CaP2O6 (Cc): theory against experiment

Volume: calculated: r2SCAN 12.82 Å³/atom | measured: 12.78 Å³/atom (273 K, diffraction)